Calculated properties

| compound | symmetry | theory | volume [Å³ per atom] | experimental value |
|---|---|---|---|---|
| platinum palladium silicide PtPdSi<sub>2</sub> | #31 | DFT (PBE) | 15.2 | - |
| magnesium zinc sulfide Mg<sub>2</sub>Zn<sub>3</sub>S<sub>5</sub> | #160 | DFT (PBEsol) | 20.5 | - |
| AlGa<sub>3</sub>N<sub>3</sub>P | #8 | r2SCAN meta-GGA | 13.1 | - |
| indium gallium oxide InGaO<sub>3</sub> | #148 | DFT (PBE) | 11.6 | InGaO3 (P63/mmc): volume = 11.42 Å³/atom (diffraction) |
| cadmium dichloride | #166 | PBE+D3 | 25.5 | volume = 24.94 Å³/atom (diffraction) |
| magnesium nickel oxide MgNiO<sub>2</sub> | #166 | rigid-ion Morse (force field) | 9.4 | - |
| YScB4 | Pmmm | DFT (PBEsol) | 10.8 | - |
| C<sub>5</sub>Si<sub>3</sub> | #156 | rev-vdW-DF2 | 9.4 | - |
| Si4SSe7 | C2 | r2SCAN meta-GGA | 26.0 | - |
| PbGe3SSeTe2 | Pmm2 | DFT (PBE) | 26.9 | - |
| vacancy-ordered double perovskite cesium hexabromotellurate(IV) | #225 | PET-OMAD-S (machine-learned potential) | 35.8 | volume = 35.85 Å³/atom (diffraction) |
| niobium nickel silicide NbNiSi | #216 | DFT (PBEsol) | 14.7 | - |
| CSi3 | P3m1 | DFT (PBEsol) | 14.5 | - |
| Bi<sub>3</sub>SbSeTe<sub>5</sub> | #8 | MACE-MPA-0+D3(BJ) (machine-learned potential) | 32.6 | - |
| AlInO3 | C2/m | DFT (PBE) | 12.2 | - |
| Sb2Te3 | R-3m | PBE+D3(BJ) | 31.4 | volume = 31.97 Å³/atom (302 K, diffraction) |
| beta-Sn-type indium monoantimonide | - | DFT (PBEsol) | 26.8 | InSb (F-43m): volume = 34.12 Å³/atom (diffraction) |
| Ga<sub>4</sub>InPSb<sub>4</sub> | #8 | DFT (PBEsol) | 27.8 | - |
| intermetallic MnFe<sub>2</sub>Co<sub>2</sub>Ni<sub>7</sub> | #10 | MEAM (force field) | 11.3 | - |
| AlInPAs | #156 | DFT-LDA | 23.6 | - |
| hcp rhenium | - | PW91 | 15.1 | volume = 14.71 Å³/atom (diffraction) |
| cadmium zinc oxide CdZnO<sub>2</sub> | #6 | MACE-MPA-0 (machine-learned potential) | 11.9 | - |
| intermetallic YFePt<sub>4</sub> | #187 | SevenNet-0 (machine-learned potential) | 17.8 | - |
| Cd2ZnS2Se | I-4m2 | PET-OMat-S (machine-learned potential) | 25.2 | - |